Simulation summary

Q: What does MACE-MPA-0 (machine-learned potential) give for Fe3Co5 in Cmmm (remark: without LO-TO splitting)?
A: The highest zone-center phonon frequency is 267 cm⁻¹.

Task: estimate the PET-OMat-S (machine-learned potential) result for FeNi5 in P4/mmm (remark: without LO-TO splitting).
Answer: highest zone-center phonon frequency 287 cm⁻¹

Q: What does rVV10 give for CHP5O3 in Cc (remark: without LO-TO splitting)?
A: The highest zone-center phonon frequency is 2684 cm⁻¹.

Measurements on unstrained ZnKF3 (Pm-3m) find a highest zone-centre phonon of 408.1 cm⁻¹ (single crystal, infrared reflectivity at room temperature).
Task: estimate the GGA-PBEsol result for cubic perovskite ZnKF3 ((110) biaxial strain, ε = +1.2%) (remark: without LO-TO splitting).
Answer: highest zone-center phonon frequency 421 cm⁻¹